PBE0 run on spinel mercury chromium sulfide (remark: without LO-TO splitting) finished: maximum zone-center phonon frequency (no LO-TO splitting) = 389 1/cm
PBE0 run on cubic thallium iodide finished: calculated band gap = 3.04 eV; vs measured: TlI (Cmcm): band gap = 2.87 eV (single crystal, 2 K, polarised reflectance)
SCAN run on zinc-blende GaSb (space group F-43m) finished: ΔE_f = -0.15 eV per atom; vs measured: formation enthalpy = -41.9 kJ/mol
QSGW run on half-Heusler LiCdP (space group F-43m), on the r2SCAN structure finished: calculated lowest direct bandgap = 1.65 eV; vs measured: band gap = 1.3 eV (half-Heusler)